The (110) facet of sodium barium thorium fluoride Na$_{3}$Ba$_{2}$Th$_{3}$F$_{18}$ (Im-3m) was studied in r²SCAN+rVV10 (remark: may be polar), where its surface energy equals 0.8 J/m².
intermetallic YRh$_{5}$ (P6/mmm) was studied in DFT-r2SCAN, where its volume equals 17 Å³ per atom. In the lab, it shows a volume of 16.38 Å³/atom (diffraction).
the lithium zirconium iridium telluride Li$_{3}$Zr$_{2}$Ir$_{4}$Te$_{12}$ (P-3m1) was studied in r²SCAN+D4, where its net moment equals 0.0 μB per atom.
The (130) surface of Mo3C2 (Cmcm) was studied in DFT-r2SCAN, where its work function equals 4.2 eV.
BaIrO3 (P63cm) was studied in DFT-r2SCAN, where its elongation of the equilibrium shape equals 2.36, its flatness of the equilibrium shape equals 1, its share of the equilibrium shape on its main form of face equals 70 %, its mean surface energy of the equilibrium shape equals 0.71 J/m², its formation energy of a 5 nm particle equals -1.733 eV per atom and its sphericity of the equilibrium shape equals 0.85.
Within DFT-r2SCAN, lambda-Ta$_{2}$O$_{5}$ (010) is found to have a surface energy of 0.8 J/m².
PbB$_{2}$O$_{4}$ (001) (Pbcn) was studied in DFT-r2SCAN, where its ionization potential equals 5.6 eV.
the magnesium mercury cadmium sulfide Mg$_{2}$HgCdS$_{4}$ (I-42m) was studied in DD-r²SCANH with spin-orbit coupling, where its computed band gap equals 3.2 eV.